Benchmark for La4Ge3 (I-43d)

Lattice constant a. Calculations give 9.395 Å with r2SCAN. Experiment gives 9.356 Å, 9.354 Å (powder X-ray diffraction) and 9.356 Å (Th3P4 type).